Formula & Symmetry & Case & Method & Calculated band gap [eV] & lab value \\
\hline
Ti3C2Ge & P63/mmc & +0.8% biaxial strain in the (0001) plane & optB88-vdW & 0.00 & unstrained Ti3C2Ge (MAX phase, P63/mmc): band gap = 0 eV (a metal, no gap) \\
monoclinic Sr₂SiSe₅ & Cm & - & HISS & 2.17 & - \\
monoclinic K₅AuBr₄ & C2/m & - & r²SCAN & 3.78 & - \\
orthorhombic lanthanum orthotantalate & - & (010) biaxial strain, ε = -3.6% & r²SCAN+D3(BJ)-ATM & 4.16 & - \\
NaBiTe2 & R3m & - & vdW-DF3-opt2 & 0.83 & - \\
2H-SnS2 & P-3m1 & -3% uniaxial strain along [1-100] & HSE06+D3(BJ) & 2.09 & SnS2 (P-3m1): band gap = 2.1 eV (n-type) \\
tetragonal HfTa₂Nb₃C₆ & P4/mmm & - & HSE06 & 0.00 & - \\
orthorhombic TaNbV₂N₄ & Pmm2 & - & HSE12s & 0.00 & - \\
tetragonal CaPb₂SnTe₄ & P4/mmm & lattice fixed to that of SrPb₂SnTe₄ & optB88-vdW & 0.87 & - \\
hexagonal LiCaAs & P6₃/mmc & - & GW (G0W0@HSE06) & 2.22 & - \\
hexagonal Pd₆Ge₂Si & P-62m & - & HSE06 & 0.00 & - \\
wurtzite gallium monophosphide & P6₃mc & +3.6% biaxial strain parallel to (10-10), zero out-of-plane strain & LDA & 0.99 & GaP (P63mc): band gap = 2.19 eV (nanostructure, film, 10 K, photoluminescence excitation) \\
tetragonal Ag₂Au & I4/mmm & (001) biaxial strain, ε = +2% & HSEsol+SOC & 0.00 & - \\
Ag2ZnSiS4 & Pc & +1.5% biaxial strain in the (010) plane & DD-r²SCANH+SOC & 3.32 & unstrained Ag2ZnSiS4 (Pc): optical gap = 3.28 eV (at an unstated temperature, by diffuse reflectance spectroscopy) \\
rhombohedral Co₂NiCu₃Sn₆ & R-3 & pressure: 12 GPa & r²SCAN & 0.00 & - \\
trigonal Ca₃SrNb₂O₉ & P-3m1 & - & HSE06 & 4.49 & - \\
tetragonal KGaSnS₄ & I-4 & - & DD-RSH-CAM & 4.40 & KGaSnS4 (cubic, Pa-3): band gap = 2.1 eV \\
rhombohedral ZnAu & R-3m & (4,4) superlattice & HSE06 & 0.00 & ZnAu (CsCl type, Pm-3m): band gap = 0 eV (a metal, no gap) \\
orthorhombic TiTaNi₂Si₂ & Amm2 & - & r²SCAN & 0.00 & - \\
rhombohedral AuIrS₂ & R-3m & +2% [0001] uniaxial strain, lateral dimensions fixed & HSE06 & 2.04 & - \\
perovskite Ti₃AlC & - & +2.25% [110] uniaxial strain, lateral dimensions fixed & r²SCAN-L & 0.00 & - \\
orthorhombic Zn₂PN₃ & Cmc2₁ & uniaxial strain ∥ [100]: -1% & r²SCAN+D3(BJ) & 3.13 & unstrained Zn2PN3 (Cmc21): band gap = 3.7 eV (powder, diffuse reflectance) \\
monoclinic In₄TeSe₂S & Cm & - & DD-PBE0 & 1.10 & - \\
tetragonal IrCuAl₆ & P4/mmm & - & HISS+SOC & 0.00 & - \\
tetragonal Sr₄Ir₄AlSnSi₂ & I4mm & - & PBEsol & 0.00 & - \\
rhombohedral CaY₂TiO₆ & R3 & - & GW (G0W0@HSE06) & 6.25 & - \\
monoclinic K₂CaPbO₄ & P2/m & - & r²SCAN+rVV10 & 1.70 & - \\
monoclinic In₂AgZn & Pm & lattice fixed to that of Au₂AgZn & HSE06 & 0.00 & - \\
rhombohedral Ba₃NiO₄ & R-3c & uniaxial strain ∥ [11-20]: +1.2% & r²SCAN+rVV10 & 1.12 & - \\
trigonal RuCo₂Ag & P3m1 & pressure: 3 GPa & LAK & 0.00 & - \\
triclinic KB₃S₅ & P1 & uniaxial strain ∥ [010]: +2.4% & GW (G0W0@HSE06) & 4.75 & - \\
rhombohedral InAl₃NSb₃ & R3m & - & PBEsol & 0.00 & - \\